DFT results

Au$_{3}$NiIn$_{2}$ (No. 156) | PBEsol | density: 13.56 g/cm³ | mean distance to the nearest neighbour: 2.703 Å | lattice constant a: 3.189 Å | lattice constant c: 12.22 Å | mean distance from the Ni site to its 6 nearest neighbours: 2.582 Å
Mg$_{2}$PbHg$_{2}$Te$_{5}$ (No. 160) | PET-MAD-S 1.6 (machine-learned potential) | formation energy: -0.6 eV/atom
Au8Ag (I4/mmm), -0.5% uniaxial strain along [110] | HSE06 | density of states within about 0.2 eV of the Fermi level: 0.233 states/eV per atom
SrMnBi$_{2}$ (No. 119), at 6 GPa | r2SCANh | largest spin moment on one atom: 4.335 μB; vs lab value: SrMnBi2 (I4/mmm) at ambient pressure: ordered moment = 3.75 μB (single crystal, for Mn, 10 K, single-crystal neutron diffraction)